Calculated properties

At the GGA-PBEsol level, ordered ScZn0.5Cd0.5 [Fm-3m] shows a near-Fermi-level density of states (DOS, window half-width ≈ 0.4 eV) of 0.922 states/eV per atom, an arithmetic mean of the Voigt and Reuss shear moduli of 39.91 GPa, a Young's modulus (Voigt–Reuss–Hill average) of 102.6 GPa, a highest phonon frequency at q = 0 for the cell used in the calculation of 207.6 1/cm, a ScZn–ScCd mixing energy (Pm-3m endmembers as reference) of 25.04 meV per atom and a Poisson's ratio (Voigt–Reuss–Hill average) of 0.286.

According to PET-OMat-S (machine-learned potential), thallium chloride (TlCl) [Fm-3m] has an atomic volume of 35 Å^3/atom. As measured, TlCl (Pm-3m) has a volume of 29.68 Å³/atom (diffraction).